{"compound": "BaPd(010) surface", "space_group": "Cmcm", "method": "DFT (PBEsol)", "workfunction [eV]": 2.11}
{"compound": "ScHfN2", "space_group": "P4/mmm", "method": "r2SCAN meta-GGA", "magnetic moment [μ_B/atom]": 0.00}
{"compound": "CsCuSnS3", "space_group": "P4/mcc", "method": "HSE06 hybrid DFT", "V/N [Å^3/atom]": 32.3}
{"compound": "Sr5Ir4As4Br2F4", "space_group": "I4/mmm", "method": "r²SCAN+rVV10", "shear elastic modulus [GPa]": 40, "elastic modulus (E) [GPa]": 102}
{"compound": "BaIr4Al4", "space_group": "P4/nmm", "method": "r²SCAN+rVV10", "magnetic moment [μ_B/atom]": 0.00}
{"compound": "KNaAgSbS4", "space_group": "I-4", "method": "r²SCAN+rVV10", "crystallographic density D_x [g/cm^3]": 3.40, "signed distance to the hull of all other phases (positive above) [meV atom⁻¹]": 10, "energy of cohesion [eV atom⁻¹]": 3.28}
{"compound": "KSc3Hf2N6", "space_group": "P-3m1", "method": "r2SCAN meta-GGA", "bulk elastic modulus [GPa]": 170}
{"compound": "Ba4Zr3O8Se2", "space_group": "I4/mmm", "method": "r2SCAN meta-GGA", "shear elastic modulus [GPa]": 63, "elastic modulus (E) [GPa]": 155}
{"compound": "Au2NiAl(001) surface", "space_group": "P4mm", "system": "no spin", "method": "r2SCAN meta-GGA", "surface energy per unit area [J/m2]": 1.05}
{"compound": "epsilon-indium monoselenide", "method": "r²SCAN+rVV10", "shear elastic modulus [GPa]": 15, "elastic modulus (E) [GPa]": 39}
{"compound": "CdP2O6N2H6", "space_group": "P-3", "method": "r²SCAN+D4", "E_form [eV atom⁻¹]": -1.37}
{"compound": "γ-gallium selenide", "space_group": "R3m", "method": "vdW-DF-cx", "calculated E_gap [eV]": 0.79, "experiment": "band gap 2.1 eV (Photoluminescence)"}
{"compound": "V2O5", "space_group": "P4/n", "method": "HSE06 hybrid DFT", "calculated E_gap [eV]": 2.41, "experiment": "V2O5 (orthorhombic layered (Pmmn)): optical gap 2.3 eV (single crystal, 300 K, transmission EELS)"}
{"compound": "Pt3GaSi4", "space_group": "P63/mmc", "method": "r2SCAN meta-GGA", "shear elastic modulus [GPa]": 48, "elastic modulus (E) [GPa]": 132}
{"compound": "Pt5Zn2", "space_group": "Ibam", "method": "r2SCAN meta-GGA", "V/N [Å^3/atom]": 15.1}
{"compound": "Y2Be2SiO7", "space_group": "P21", "system": "site: Y1", "method": "r²SCAN+U, at the excited state's structure", "energy depth of the 5d state of trivalent cerium below the conduction-band edge [eV]": 1.32}
{"compound": "ordered Ge0.125Si0.875", "space_group": "R-3m", "method": "HSE06 hybrid DFT", "E_form [eV atom⁻¹]": 0.01}
{"compound": "Y6HfTcSi8O28", "space_group": "P1", "method": "r2SCAN meta-GGA", "crystallographic density D_x [g/cm^3]": 4.38, "signed distance to the hull of all other phases (positive above) [meV atom⁻¹]": 84, "energy of cohesion [eV atom⁻¹]": 6.78}
{"compound": "NbSiSb(001) surface", "space_group": "P4/nmm", "system": "slab: large", "method": "RPBE", "oxygen adsorption energy calculated with the RPBE functional [eV]": 1.13}
{"compound": "Sr3Al2P4(101) surface", "space_group": "C2/c", "method": "r2SCAN meta-GGA", "valence band maximum below the vacuum level [eV]": 3.87}
{"compound": "LaYMgO4", "space_group": "Pnma", "method": "r2SCAN meta-GGA", "V/N [Å^3/atom]": 13.1}
{"compound": "Sc2MgZrAs4", "space_group": "I4/mmm", "system": "(100) surface", "method": "r2SCAN meta-GGA", "surface energy per unit area [J/m2]": 0.65}
{"compound": "Nb16Sn5C12", "space_group": "P-6m2", "method": "r²SCAN+rVV10", "crystallographic density D_x [g/cm^3]": 8.11, "signed distance to the hull of all other phases (positive above) [meV atom⁻¹]": 38, "energy of cohesion [eV atom⁻¹]": 7.18, "Fermi-level density of states [per eV per atom]": 0.44}
{"compound": "Pd5In2Ge", "space_group": "Pbam", "system": "slab: large", "method": "r2SCAN meta-GGA", "remark": "−1.10 eV on another face", "S adsorption energy (r2SCAN) [eV]": -0.64}